Simulation summary

Formula & Symmetry & Case & Method & Mean atomic volume [Å³/atom] & observed \\
\hline
O13 Si3 Sr1 Y4 & P2$_{1}$/m & - & r2SCAN & 12.7 & - \\
Nb36 O37 & Cmmm & - & r2SCAN & 12.4 & - \\
MnPt4 & C2/m & - & r2SCAN & 15.1 & - \\
Ga15 In16 P31 Si2 & Pm & - & r2SCANh & 22.8 & - \\
N8 Si5 Sr2 & Pmn2$_{1}$ & - & r2SCAN & 12.1 & - \\
As3 K1 Ru3 Sr1 & P4/nmm & - & r2SCAN+rVV10 & 20.7 & - \\
In6 Rh3 Te1 & Fmm2 & - & r2SCAN & 20.9 & - \\
F7 H11 Mn4 O10 & P-1 & - & r2SCAN+rVV10 & 8.9 & - \\
Al1 O20 Ti5 W1 Zr3 & P-1 & - & r2SCAN & 10.5 & - \\
B1 Ga2 Li2 Na1 O6 & Cmc2$_{1}$ & - & r2SCAN+rVV10 & 10.6 & - \\
Hf5 Hg3 N5 Sc1 & P3m1 & - & r2SCAN & 14.8 & - \\
Al3 Ga1 O6 & Cm & - & HSE06 & 9.6 & - \\
Os3 Sm2 Zn1 & P6$_{3}$/mmc & - & r2SCAN & 18.4 & - \\
K4 O1 S3 Zn2 & Cm & - & HSE06 & 24.1 & - \\
O12 Sr3 Te2 Zn3 & Ia-3d & - & r2SCAN+rVV10 & 13.2 & - \\
BeNb4S4 & I4/mcm & no spin & r2SCAN & 26.0 & - \\
K1 Li1 Ta4 Te3 & Cmcm & - & r2SCAN & 24.6 & - \\
Ba4 Cr1 Fe3 O32 S8 & P1 & - & r2SCAN+U & 14.3 & - \\
Cu3HgTeI3 & R3m & - & r2SCAN & 29.7 & - \\
beta-gallium(III) nitride & - & - & r2SCANh & 11.3 & GaN (P63mc): volume 11.52 Å³/atom (diffraction) \\
SrCa3Mn8O16 & Pm & - & r2SCAN+U & 11.2 & - \\
Rh2FeIn & Fm-3m & - & r2SCAN & 14.9 & - \\
CsLa(CO3)2 & C2/c & - & r2SCAN & 15.8 & - \\
Cs2 In2 O5 & C2 & - & r2SCAN & 21.0 & - \\
indium(II) telluride (InTe) & R3m & - & r2SCAN+rVV10 & 35.8 & InTe (Fm-3m): volume 29.22 Å³/atom (diffraction) \\
N7 O2 Zr8 & P3m1 & - & r2SCAN & 12.2 & - \\
Na8Ba3SrMg4(PO4)8 & P-3 & - & r2SCAN & 12.0 & - \\
vanadia (V$_{2}$O$_{5}$) & C2/m & - & r2SCAN+D4 & 12.5 & volume 12.42 Å³/atom (diffraction) \\
Li7MgGa3Al4O15 & C2/m & - & r2SCAN & 8.4 & - \\
Al2 Ir4 Sb3 Ta3 & P-42m & - & r2SCAN+rVV10 & 19.1 & - \\
Ni2Pd4AgAu3 & Pmma & - & r2SCAN+rVV10 & 14.8 & - \\
Al1 V1 & P4/mmm & nonmagnetic calculation & r2SCAN & 14.1 & - \\